First-principles data

Within DFT-PBEsol, MnP-type WP (under uniaxial strain of +1% in the [100] direction) is found to have an electrical resistivity at 300 K of 35 μΩ cm. In experiments on unstrained WP (orthorhombic MnP-type (B31), Pnma), the resistivity is 40 μΩ cm (single crystal, 295 K, four-probe resistivity).
Within DFT-PBEsol, Nb₄TaTiN₆ in P-6m2 is found to have an electrical resistivity at 300 K of 23 μΩ cm.
Al₅Cu₃ in P-6m2 was studied in DFT-r2SCAN, where its electrical resistivity at 300 K equals 8 μΩ cm.
ZnPd₃In₂ in P4/mmm was studied in DFT-PBEsol, where its electrical resistivity at 300 K equals 11 μΩ cm.
Within DFT-r2SCAN, NbO in Pm-3m (under uniaxial strain of -1% in the [111] direction) is found to have an electrical resistivity at 300 K of 18 μΩ cm. Experimentally, unstrained NbO (Pm-3m) has a resistivity of 21 μΩ cm (295 K).
Within DFT-r2SCAN, Au₂ScMg in P4/mmm is found to have an electrical resistivity at 300 K of 14 μΩ cm.
CuIr₂Y₂ in Immm (cell parameters taken from Y₂Ir₂Ag) was studied in DFT-r2SCAN, where its electrical resistivity at 300 K equals 36 μΩ cm.
Within DFT-PBEsol, Ru₇Ti in Cmm2 is found to have an electrical resistivity at 300 K of 26 μΩ cm.
Within DFT-r2SCAN, Al₃AuY₃Ge₂ in P-62m is found to have an electrical resistivity at 300 K of 79 μΩ cm.
Within DFT-PBEsol, GaAgYCa in F-43m is found to have an electrical resistivity at 300 K of 32 μΩ cm.
Mo₃V₃Ge₂Si in P-62m was studied in DFT-PBEsol, where its electrical resistivity at 300 K equals 104 μΩ cm.
Within DFT-r2SCAN, CuRu₂NbHf₂ in P4mm is found to have an electrical resistivity at 300 K of 32 μΩ cm.